DFT results

crystal, symmetry, case, method, net spin moment [Bohr magnetons per atom], lab value
NbVO4, "I4_1md, no. 109", -4.5% strain applied along the [001] axis, HSE06, 0.33, -
CoTl3, "P4_2/mnm, no. 136", -, PBEsol, 0.23, -
V9Ru2Ni2Ge, "I4/mcm, no. 140", -, PBE, 0.00, -
Pt3Fe, "P4/mmm, no. 123", -, LDA, 0.00, "Fe0.25Pt0.75 (alloy, Fm-3m): saturation moment per atom 0.94 μB (4.2 K, magnetization)"
Li2MnF4, "Cmmm, no. 65", (001) plane strained biaxially by -2%, PBEsol, 0.71, -
FeBC, "P6_3mc, no. 186", in the unit cell of OsBC, PBEsol, 0.96, -
Li2MnSiO4, "Fmm2, no. 42", (100) plane strained biaxially by +1%, PBEsol, 0.00, -
K3CaNi2F9, "P4/mmm, no. 123", -, r2SCAN, 0.00, -